Formula  Symmetry  System  Method  Result  expt.
gold(I) iodide (AuI)  P42/ncm  -  r2SCAN+D4  volume 32.8 Å³/atom  volume = 32.48 Å³/atom (diffraction)
Sc2RuAl3  P63/mmc  (11-20) surface  PBEsol  surface energy 1.68 J/m2  -